{"compound": "Au2La", "space_group": "No. 189", "method": "DFT (r2SCAN)", "bulk modulus K [GPa]": 88}
{"compound": "RbLi4Br5", "space_group": "C2", "method": "DFT (r2SCAN)", "magnetic moment [Bohr magnetons per atom]": 0.0}
{"compound": "potassium hexaiodorhenate(IV)", "space_group": "No. 225", "method": "DFT-PBE", "atomic volume [Å3/atom]": 42, "lab value": "K2ReI6 (Pc): volume 38.75 Å³/atom (295 K, diffraction)"}
{"compound": "NaBeP", "space_group": "P63/mmc", "method": "LAK", "magnetic moment [Bohr magnetons per atom]": 0.0}
{"compound": "BaSbO3", "space_group": "No. 148", "method": "r2SCANh", "magnetic moment [Bohr magnetons per atom]": 0.0}
{"compound": "V3Ti2P3", "space_group": "No. 193", "method": "DFT (r2SCAN)", "maximum on-site magnetic moment [μB]": 1.14, "magnetisation μ_0M [T]": 0.00, "spin polarization ratio at the Fermi energy (absolute value) [%]": 0.0, "energetic preference for ferromagnetism over the lowest-lying alternative ordering [meV per magnetic atom]": -18}
{"compound": "B1 scandium phosphide", "method": "DFT (r2SCAN)", "N(E_F) divided by the mean N(E) on the emptier side": 0.45, "avg. density of states g(E) (emptier side) [per eV per atom]": 0.23}
{"compound": "AgLiGeO3", "space_group": "No. 4", "method": "DFT-PBE", "density [g/cm³]": 5.05, "energy relative to competing phases [meV per atom]": 23, "cohesive energy (E_coh) [eV per atom]": 4.26}
{"compound": "cesium hexafluorovanadate(V)", "space_group": "No. 36", "method": "hybrid DFT (HSE06)", "calculated minimum direct band gap [eV]": 5.17}
{"compound": "AgYBaTe3", "space_group": "No. 63", "method": "r2SCAN+rVV10", "shear modulus G [GPa]": 21, "Young modulus [GPa]": 53}
{"compound": "AuAgTi2", "space_group": "No. 25", "system": "nonmagnetic calculation", "method": "DFT (r2SCAN)", "density [g/cm³]": 9.98, "cohesive energy (E_coh) [eV per atom]": 4.05, "D(E_F) [per eV per atom]": 1.409}
{"compound": "Ti3Li3Cl14", "space_group": "No. 1", "method": "r2SCAN+rVV10", "atomic volume [Å3/atom]": 24}
{"compound": "PbCa", "space_group": "No. 123", "method": "DFT (r2SCAN)", "formation energy [eV per atom]": -0.7, "lab value": "formation enthalpy -119.7 kJ/mol"}
{"compound": "BiTlCs2Cl6", "space_group": "No. 14", "method": "r2SCAN+rVV10", "shear modulus G [GPa]": 6, "Young modulus [GPa]": 15}
{"compound": "RuC3O3Br2", "space_group": "No. 12", "method": "r2SCAN+rVV10", "E_latt [kJ/mol]": 142.4}
{"compound": "Rb2CsAs", "space_group": "No. 225", "method": "hybrid DFT (HSE06)", "calculated minimum direct band gap [eV]": 1.45}
{"compound": "FeCs4S5", "space_group": "No. 65", "method": "r2SCAN+rVV10", "density [g/cm³]": 3.31, "energy relative to competing phases [meV per atom]": 66, "cohesive energy (E_coh) [eV per atom]": 3.42}
{"compound": "Zn2BeLi3As3", "space_group": "No. 44", "method": "DFT (r2SCAN)", "magnetic moment [Bohr magnetons per atom]": 0.0}
{"compound": "PtIrThSi2", "space_group": "No. 129", "method": "DFT (r2SCAN)", "bulk modulus K [GPa]": 188}
{"compound": "Pt2CsO3", "space_group": "No. 166", "method": "DD-r2SCANH with spin-orbit coupling", "calculated bandgap [eV]": 2.2}
{"compound": "Cu2IO6", "space_group": "C2/c", "method": "r2SCAN+rVV10", "formation energy [eV per atom]": -0.5}
{"compound": "Y3LaP4", "space_group": "No. 166", "method": "r2SCAN+rVV10", "formation energy [eV per atom]": -1.7}
{"compound": "Zr4TaGa2C3", "space_group": "R3m", "method": "DFT-PBE", "bulk modulus K [GPa]": 149}
{"compound": "hexagonal CsNiF3", "space_group": "P63/mmc", "method": "r2SCAN+U+rVV10", "formation energy [eV per atom]": -2.6}
{"compound": "fcc iron monohydride", "method": "DFT (r2SCAN)", "maximum on-site magnetic moment [μB]": 2.48, "magnetisation μ_0M [T]": 2.18, "spin polarization ratio at the Fermi energy (absolute value) [%]": 59, "energetic preference for ferromagnetism over the lowest-lying alternative ordering [meV per magnetic atom]": 74, "lab value": "FeH (P63/mmc): ordered moment 2.2 μB (powder, for Fe); FeH (ε' (double hcp), P63/mmc): saturation moment per atom 1.1 μB (0 K, approximate, x about 1)"}
{"compound": "elpasolite Cs2NaYBr6", "space_group": "Fm-3m", "method": "DFT (r2SCAN)", "formation energy [eV per atom]": -2.1}
{"compound": "BiCaS2I", "space_group": "No. 12", "method": "hybrid DFT (HSE06)", "calculated minimum direct band gap [eV]": 2.52}
{"compound": "CeB2C", "space_group": "No. 166", "method": "DFT (r2SCAN)", "density [g/cm³]": 6.06, "energy relative to competing phases [meV per atom]": -29, "cohesive energy (E_coh) [eV per atom]": 6.59, "D(E_F) [per eV per atom]": 0.54}
{"compound": "PbBaBr4", "space_group": "No. 141", "method": "hybrid DFT (HSE06)", "calculated bandgap [eV]": 4.2}
{"compound": "FeMn2O6", "space_group": "No. 1", "method": "r2SCAN+U", "atomic volume [Å3/atom]": 10}
{"compound": "SbO2F", "space_group": "Pnma", "method": "hybrid DFT (HSE06)", "calculated bandgap [eV]": 3.2}
{"compound": "Hg3Au2S4", "space_group": "P-1", "method": "r2SCAN+rVV10", "calculated minimum direct band gap [eV]": 2.07}